DFT results

## Zr3VO8 (space group Pm-3m, no. 221), at 4 GPa
PBEsol results
V/N: 10 Å3/atom

## Eu2CrMnAs4 (space group Imm2, no. 44)
PET-OMat-S (machine-learned potential) results
V/N: 21 Å3/atom

## HfTa3C2N2 (space group P3m1, no. 156)
SevenNet-l3i5 (machine-learned potential) results
V/N: 12 Å3/atom

## Cs4Au6S5 (space group P31m, no. 157), at 2 GPa
PBEsol results
V/N: 29 Å3/atom
lab value: Cs4Au6S5 (P31m) at ambient pressure: volume = 32.04 Å³/atom (diffraction)

## GeTiO4 (space group P-3m1, no. 164), +2.25% [11-20] uniaxial strain
PBEsol results
V/N: 23 Å3/atom

## AlTiGeN (space group P-6m2, no. 187)
LDA results
V/N: 15 Å3/atom

## BAlAsSb (space group Pmm2, no. 25)
PBEsol results
V/N: 21 Å3/atom

## Sr3TiRuO7 (space group I4mm, no. 107)
SevenNet-l3i5 (machine-learned potential) results
V/N: 13 Å3/atom

## NaHg3 (space group Pm-3m, no. 221)
PET-OMAD-S (machine-learned potential) results
V/N: 23 Å3/atom

## lanthanum scandium oxide (space group P21/m, no. 11)
PBEsol results
V/N: 16 Å3/atom
lab value: LaScO3 (Pnma): volume = 13.31 Å³/atom (diffraction)

## rock-salt GeS (space group Fm-3m), at 5 GPa
optB88-vdW results
V/N: 19 Å3/atom
lab value: GeS (Pnma) at ambient pressure: volume = 20.54 Å³/atom (diffraction)

## HfTaTiO6 (space group Imm2, no. 44)
PBE results
V/N: 10 Å3/atom

## tetrachlorostannane (space group P2/c, no. 13), under biaxial strain of +2.4% in the (001) plane
SevenNet-l3i5+D3(BJ) (machine-learned potential) results
V/N: 28 Å3/atom

## CsCrMo2O8 (space group P-3m1, no. 164)
PBE+U results
V/N: 20 Å3/atom

## GeSi6C (space group Pm, no. 6)
PBEsol results
V/N: 18 Å3/atom

## CdSn3O4 (space group Pmm2, no. 25), at 4.5 GPa
r2SCAN+D3(BJ) results
V/N: 15 Å3/atom

## LiMoP2O8 (space group P3, no. 143)
PBE results
V/N: 16 Å3/atom

## AuSbMo2O8 (space group P2, no. 3)
PBEsol results
V/N: 13 Å3/atom

## alpha-ditin pyrophosphate, under biaxial strain of -0.5% in the (001) plane
PBEsol results
V/N: 15 Å3/atom
lab value: unstrained Sn2P2O7 (P-1): volume = 15.19 Å³/atom (293 K, diffraction)

## cubic Laves phase CaNi2
PBE results
V/N: 16 Å3/atom

## HfNi4As2 (space group P42/mnm, no. 136)
PBE results
V/N: 13 Å3/atom

## Ge2SbGaS5 (space group P3m1, no. 156)
rev-vdW-DF2 results
V/N: 21 Å3/atom

## ilmenite zinc tin trioxide
PET-OMat-S (machine-learned potential) results
V/N: 12 Å3/atom

## SrRu2As2 (space group I4/mmm, no. 139), -3% [100] uniaxial strain
r2SCAN results
V/N: 20 Å3/atom